Calculated properties

compound & space group & case & theory & remark & result & observed \\
\hline
In$_{4}$P$_{2}$BiSb & P$\bar{4}$m2, #115 & - & DFT (r2SCAN) & - & energy of formation -0.20 eV/atom & - \\
SnSi3O8 & Cmmm & - & DFT (r2SCAN) & without LO-TO splitting & top optical phonon 925 cm-1 & - \\
KGaO2 & P-3m1 & - & DFT (r2SCAN) & - & volume 12.2 Å³/atom & KGaO2 (Pbca): volume = 15.07 Å³/atom (diffraction) \\
ZrTi$_{7}$C$_{2}$N$_{2}$ & Imm2, #44 & - & OFR2 & - & energy of formation -1.10 eV/atom & - \\
Sr2OIBr & Ima2 & - & DFT (LDA) & - & calculated band gap 3.20 eV & - \\
SrCaIr$_{4}$Ge$_{4}$ & Cmmm, #65 & (001) plane strained biaxially by +0.5% & optB88-vdW & - & density of states within about 0.2 eV of the Fermi level 0.279 states/eV per atom; energy relative to the unstrained cell 0.650 meV/atom; mean in-plane stress, positive in tension 1.103 GPa & - \\
Hf$_{3}$Rh$_{6}$Zn$_{2}$Ga & Immm, #71 & - & DFT (r2SCAN) & - & energy of formation -0.92 eV/atom & - \\
Ag$_{2}$CaSiTe$_{4}$ & I$\bar{4}$2m, #121 & - & MACE-MPA-0 (machine-learned potential) & without LO-TO splitting & top optical phonon 318 cm-1 & - \\
Rb$_{4}$AuICl$_{2}$ & P2/m, #10 & - & rev-vdW-DF2 & - & volume 41.1 Å³/atom & - \\
Ca$_{3}$SSe$_{2}$ & P$\bar{3}$m1, #164 & - & DFT (PBEsol) & - & elastic Debye temperature 368.1 K & - \\
Sc$_{3}$Br$_{2}$ClI$_{6}$ & Cm, #8 & - & DFT (r2SCAN) & - & calculated band gap 2.67 eV & - \\
Zr$_{6}$GaSb & Pm$\bar{3}$, #200 & - & DFT (LDA) & - & volume 20.3 Å³/atom & - \\
Mo3W5 & Pmm2 & on the lattice of Nb3W5 & DFT (r2SCAN) & - & electron-phonon coupling constant λ 0.281; electrons' mean free path at 300 K 9.717 nm & - \\
Hg$_{2}$GeSiAs$_{4}$ & I$\bar{4}$, #82 & - & MACE-MPA-0 (machine-learned potential) & - & volume 25.7 Å³/atom & - \\
HfZr$_{3}$Zn$_{2}$ & P4mm, #99 & - & BEEF-vdW & - & density of states within about 0.2 eV of the Fermi level 1.015 states/eV per atom & - \\
TaNbPt3 & Cmcm & - & DFT (PBEsol) & - & bulk modulus 259 GPa & - \\
BaPbF6 & R-3 & - & HLE17 & - & mean electron mass 1.13 m_e & - \\
Ga$_{2}$SSe$_{2}$ & I4$_{1}$md, #109 & - & r2SCAN+rVV10 & doubtful & mean electron mass 0.24 m_e & - \\
PtSeTe & C2/m, #12 & applied [010]–[001] shear of +2.25% & r2SCAN+D3(BJ) & - & lowest optical phonon at the zone centre (negative if imaginary) 76.20 cm⁻¹ & - \\
Cd$_{3}$Hg$_{2}$S$_{3}$Se$_{2}$ & R3m, #160 & - & DFT (PBEsol) & - & bulk modulus 57 GPa & - \\
Ba3LaN4 & I4/mmm & - & HSE12s+SOC & - & density of states within about 0.2 eV of the Fermi level 0.323 states/eV per atom & - \\
CdZnSeTe & I2$_{1}$2$_{1}$2$_{1}$, #24 & at p = 2 GPa & hybrid DFT (HSE06) & - & volume 27.8 Å³/atom & - \\
CuPd$_{5}$As & P4/mmm, #123 & - & DFT (PBEsol) & - & volume 14.9 Å³/atom & - \\
Hf$_{3}$Zn$_{2}$In & P4/mmm, #123 & under uniaxial strain of -0.5% in the [001] direction & PET-OMat-S (machine-learned potential) & without LO-TO splitting & top optical phonon 178 cm-1 & - \\
gold(III) bromide & P$\bar{1}$, #2 & at p = 4.5 GPa & r2SCAN+D3(BJ)-ATM & - & volume 25.6 Å³/atom & AuBr3 (P21/c) at ambient pressure: volume = 30.66 Å³/atom (diffraction) \\
LaIr2B2N & I4/mmm & - & hybrid DFT (HSE06) & doubtful: it includes the strain energy of another functional's geometry & energy of formation -1.06 eV/atom & - \\
W$_{3}$Ta & P4/mmm, #123 & in the unit cell of W$_{3}$Mo & DFT (r2SCAN) & - & calculated band gap 0.00 eV & - \\
MnFe2Pt3 & P4/mmm & - & LDA (VWN) & not the ground state & net moment 1.78 μB/atom & - \\
BaAgInSn$_{2}$ & Imm2, #44 & - & PET-MAD-S 1.6 (machine-learned potential) & without LO-TO splitting & top optical phonon 157 cm-1 & - \\
CsAuTe$_{2}$Se & C2/c, #15 & - & vdW-DF-cx & doubtful: it includes the strain energy of another functional's geometry & energy of formation -0.40 eV/atom & - \\
magnesium silicon arsenide & Cm, #8 & - & PET-MAD-S 1.6 (machine-learned potential) & - & energy of formation -0.36 eV/atom & - \\
Lu$_{10}$CuAu & I4/mmm, #139 & under uniaxial strain of +2.4% in the [001] direction & DFT (r2SCAN) & - & density of states within about 0.4 eV of the Fermi level 1.191 states/eV per atom; energy relative to the unstrained cell 3.546 meV/atom; uniaxial stress, positive in tension 1.639 GPa & - \\